HSE06@PBE run on PbSiCl6 (C2), +1.2% uniaxial strain along [100] finished: calculated lowest direct bandgap = 4.785 eV
LDA (VWN) run on Bi₂Te₂Se (R3̄m), ε_biax = -3% in the (0001) plane finished: calculated lowest direct bandgap = 0.216 eV; vs observed: unstrained Bi2Te2Se (R-3m): band gap = 0.3 eV
PBE0+D3(BJ) run on hafnium platinum sulfide HfPtS₄ (P2/m) finished: calculated lowest direct bandgap = 2.535 eV
GGA-PBE run on barium titanium tin oxide Ba₂TiSnO₆ (P4/mmm), ε_biax = -1.2% in the (001) plane finished: calculated lowest direct bandgap = 2.140 eV
GLLB-SC run on TaN (tantalum nitride) (I4₁md), ε_biax = +2% in the (001) plane finished: calculated lowest direct bandgap = 1.193 eV
DFT-LDA run on ordered Si₀.₅Ge₂.₅N₄ (Pm), biaxially strained by +1.5% in the (001) plane, cell otherwise fixed finished: calculated lowest direct bandgap = 2.376 eV
rSCAN run on TiO₂ (titanium dioxide) (Fm3̄m), using the HfO₂ cell parameters finished: calculated lowest direct bandgap = 1.841 eV; vs observed: unstrained TiO2 (anatase, I41/amd): smallest direct gap = 3.5 eV
HSE06@PBE run on magnesium yttrium telluride MgY₂Te₄ (P6̄m2) finished: calculated lowest direct bandgap = 1.906 eV
revPBE run on yttrium scandium nitride Y₂Sc₃N₅ (R3̄m) (remark: doubtful: the gap is so narrow that the bands may be crossed or inverted) finished: calculated lowest direct bandgap = 0.706 eV
r2SCAN meta-GGA run on aluminum scandium indium nitride Al₆ScInN₈ (R3̄m), ε_biax = +2% in the (0001) plane finished: calculated lowest direct bandgap = 2.745 eV
HSE06@PBE run on HfO2 (Pca21), -3.6% biaxial strain in the (001) plane, other dimensions held finished: calculated lowest direct bandgap = 6.389 eV; vs observed: unstrained HfO2 (monoclinic, P21/c): smallest direct gap = 5.61 eV (powder, 300 K, diffuse reflectance)
GW (G0W0 from PBE) run on CsCaH₃ (cesium calcium hydride) (Pm3̄m) finished: calculated lowest direct bandgap = 5.341 eV
HSE06@PBE run on InHF₂ (P4/mmm) finished: calculated lowest direct bandgap = 3.727 eV
PBE+D2 run on ordered Mg₀.₇₅Zn₀.₂₅O (P4/mmm), [001] axis strained uniaxially by -2.4% finished: calculated lowest direct bandgap = 3.432 eV
HSE06 hybrid DFT run on CsRbTeI₆ (F4̄3m), [001] axis strained uniaxially by +3% finished: calculated lowest direct bandgap = 2.194 eV
PBE0@PBE run on Ge₂CO₂, 2D form, in-plane strain: +1.5%, biaxial finished: calculated lowest direct bandgap = 3.816 eV
vdW-DF-cx run on ordered Zr₀.₅Ti₀.₅O₂ (Pc), [001], [010] shear strain component = +3.6% finished: calculated lowest direct bandgap = 2.973 eV; vs observed: unstrained Zr0.5Ti0.5O2 (alloy, Pbcn): band gap = 3.65 eV (diffuse reflectance at room temperature)
HSE06@PBE run on ordered In₀.₅Al₀.₅N (P3m1), ε_biax = -1% in the (112̄0) plane finished: calculated lowest direct bandgap = 2.102 eV; vs observed: In0.5Al0.5N (alloy, wurtzite, P63mc): optical gap = 2.56 eV (film, sputtered on sapphire, degenerate n-type 10^20-10^21 cm-3, Burstein-Moss shifted)
PBE0@PBE run on ordered Al₁.₅Ga₀.₅S₃ (R3) finished: calculated lowest direct bandgap = 3.820 eV
GGA-PBEsol run on tetragonal lead titanate, biaxially strained by +2.4% in the (001) plane, cell otherwise fixed finished: calculated lowest direct bandgap = 2.126 eV
GGA-PBEsol run on CO₂ (carbon dioxide) (P6₂22) finished: calculated lowest direct bandgap = 6.157 eV
GW (G0W0 from PBE) run on HfZrN₂F₂ (P4̄m2), [110] axis strained by +3%, remaining dimensions unchanged finished: calculated lowest direct bandgap = 4.651 eV
r2SCAN meta-GGA run on AlB₃N₂As₂ (P3m1), using the AlB₃N₂P₂ cell parameters (remark: doubtful: the gap is so narrow that the bands may be crossed or inverted) finished: calculated lowest direct bandgap = 0.075 eV
HSE06+D3(BJ) run on ordered MgSe₀.₂₅Te₀.₇₅ (P3m1) finished: calculated lowest direct bandgap = 2.854 eV